Simulation summary

| formula | symmetry | case | measured | theory | remark | result |
|---|---|---|---|---|---|---|
| Sr$_{4}$Mg$_{2}$BiAsSb$_{2}$ | Pm | - | - | DFT (PBEsol) | - | hole mass (harmonic mean over directions) 0.514 m_e; shear modulus (Hill average) 14.85 GPa; Young's modulus (Hill average) 38.71 GPa; Poisson's ratio (Hill average) 0.303; longitudinal speed of sound in a polycrystal 3.304 km/s |
| Sc2InC | R-3m | - | - | WC | - | energy of formation -0.65 eV/atom |
| WC-type ZrTe | - | uniaxial strain ε = +1.5% along [11-20] | - | DFT (PBEsol) | without LO-TO splitting | top optical phonon 210 cm-1 |
| Ni6AgSb | P-6m2 | on the lattice of Ni6InSb | - | DFT (LDA) | - | net moment 0.05 μB/atom |
| Mg$_{2}$Zn$_{3}$S$_{2}$Se$_{3}$ | R3m | - | - | r²SCAN+rVV10+SOC | - | theoretical smallest direct gap 2.097 eV |
| BaCdF$_{4}$ | Cmc2$_{1}$ | - | - | DFT (PBEsol) | - | hole mass (harmonic mean over directions) 2.155 m_e; shear modulus (Hill average) 17.66 GPa; Young's modulus (Hill average) 47.22 GPa; Poisson's ratio (Hill average) 0.337; longitudinal speed of sound in a polycrystal 3.678 km/s |
| Sb4O4SeS | Pm | - | - | DD-RSH-CAM | - | theoretical band gap 3.17 eV |
| InGaTe2 | P4/mmm | at 3 GPa | - | HSEsol | - | density of states within about 0.2 eV of the Fermi level 0.368 states/eV per atom |
| LaLuSe$_{3}$ | Pnma | - | - | DFT (PBEsol) | - | mean electron mass 0.94 m_e |
| SrNiAuCd | R3m | biaxially strained by +4.5% in the (11-20) plane | - | hybrid DFT (HSE06) | - | theoretical band gap 0.00 eV |
| Mg$_{2}$Zn$_{2}$SSe$_{3}$ | P3m1 | - | - | SevenNet-0 (machine-learned potential) | - | volume 24.4 Å³/atom |
| MgInAlO$_{4}$ | Imma | - | - | DFT (PBEsol) | - | mean electron mass 0.30 m_e |
| Mg$_{2}$CdZnSe$_{3}$S | Cm | - | - | DFT (r2SCAN) | - | density 4.093 g/cm³; mean distance to the nearest neighbour 2.472 Å; lattice constant a 15.29 Å; lattice constant b 4.135 Å; lattice constant c 7.184 Å; β of the conventional cell 117.8 ° |
| AlZn$_{3}$ | Pm-3m | in the unit cell of AlPd$_{3}$ | - | hybrid DFT (HSE06) | - | lowest optical phonon at the zone centre (negative if imaginary) 124.9 cm⁻¹ |
| Ta$_{2}$O$_{5}$ | Pmmn | - | - | DFT (r2SCAN) | - | longest distance from O to its first shell of neighbours 2.201 Å |
| GeTe | P3m1 | - | GeTe (rhombohedral ferroelectric, R3m): highest zone-centre phonon 127 cm⁻¹ (Raman scattering) | r²SCAN+rVV10 | without LO-TO splitting | top optical phonon 215 cm-1 |
| Na$_{2}$Mg$_{2}$Si$_{2}$O$_{7}$ | P-31m | - | - | LAK | - | mean electron mass 0.44 m_e |
| Cs$_{4}$OCl$_{2}$ | I4/mmm | - | - | SevenNet-l3i5 (machine-learned potential) | - | volume 41.5 Å³/atom |
| ordered MgSe0.125S0.125Te0.75 | Pm, monoclinic | - | - | TPSS | - | theoretical band gap 2.64 eV |
| SrCa$_{2}$NSb | P4/mmm | - | - | mBEEF | - | volume 25.1 Å³/atom |
| RbGaPH | P63mc | - | - | DFT (LDA) | doubtful: it includes the strain energy of another functional's geometry | energy of formation -0.43 eV/atom |
| Kr | P6$_{3}$/mmc | - | - | r²SCAN+D3(BJ) | - | volume 46.3 Å³/atom |
| SiBiSe$_{3}$ | P-31m | - | - | DFT (LDA) | - | volume 26.0 Å³/atom |
| Ba$_{3}$Y$_{4}$O$_{9}$ | R3 | - | - | DFT (PBEsol) | - | highest zone-centre vibration of the computed cell 646.4 cm⁻¹ |
| CdHgSe2 | I-42d | - | - | hybrid DFT (HSE06) | - | theoretical band gap 0.63 eV |
| Ru2CuAl | P4mm | - | - | DFT (PBEsol) | - | volume 12.9 Å³/atom |
| MoP$_{2}$ | Cmc2$_{1}$ | - | - | hybrid DFT (HSE06) | - | lowest optical phonon at the zone centre (negative if imaginary) 224.4 cm⁻¹ |
| Sr$_{2}$LaAgF$_{8}$ | I4/mmm | - | - | DFT (r2SCAN) | - | energy of formation -3.79 eV/atom |
| GaS | R-3m | uniaxial strain ε = -2% along [11-20] | GaS (3-layer polytype, R-3m): band gap 2.55 eV (film, room-temperature photoluminescence) | r²SCAN+D3(BJ) | - | theoretical band gap 1.96 eV |
| LuIn3GaN5 | R3m | - | - | r²SCAN+rVV10 | - | volume 14.8 Å³/atom |
| HfPdCuIn | F-43m | - | - | DFT (PBEsol) | - | density of states within about 0.2 eV of the Fermi level 0.384 states/eV per atom; mean Fermi velocity 5.168 10⁵ m/s; shear modulus (Hill average) 42.76 GPa; Young's modulus (Hill average) 117.2 GPa; elastic constant C11 173.0 GPa; elastic constant C12 140.1 GPa |
| LaPtSb | I41md | - | - | r²SCAN+rVV10+SOC | doubtful: it includes the strain energy of another functional's geometry | energy of formation -1.26 eV/atom |